Computed values

W3VSi4 (Pmmm, #47) was studied in PBEsol+DMFT, where its largest long-lived d-shell local moment in the paramagnetic state equals 0.296 μB, its largest instantaneous d-electron local moment equals 1.834 μB and its QP mass enhancement equals 1.112.
Within HSE06 hybrid DFT, Ga2Si2O7 (C2/m) is found to have a theoretical smallest direct gap of 5.737 eV.
Ca3AlO4F (I4/mcm, #140) was studied in DFT (PBEsol), where its Debye temperature derived from elastic moduli equals 635.8 K.
ordered Cd0.2Zn0.8Se0.4Te0.6 (R3m, #160) (under uniaxial strain of -2% in the [1-100] direction) was studied in HSE06 hybrid DFT, where its volume per atom equals 27.5 A^3/atom.
Within DFT (PBEsol), K3H3BrCl2I3 (P1, #1) is found to have a B0 of 6 GPa.
Within DFT-LDA, In2HfO5 (Cmcm, #63) (remark: doubtful: it includes the strain energy of another functional's geometry) is found to have a formation energy from the elements of -2.62 eV atom⁻¹.
wurtzite CdSe (P63mc, #186) was studied in r²SCAN+D4, where its volume per atom equals 28.5 A^3/atom. In the lab, it shows a volume of 28.05 Å³/atom (diffraction).
Within DFT (PBEsol), AgCuAl2 (R3m, #160) is found to have a wavenumber of the lowest-lying optical phonon at the Brillouin zone centre (negative if imaginary) of 68.65 1/cm, a ρph(300 K) in the ab plane of 10.30 μΩ-cm, a phonon contribution to the c-axis resistivity at 300 K of 9.628 μΩ-cm, an electron-phonon coupling constant λ of 0.455 and an electronic mean free path at T = 300 K of 10.50 nm.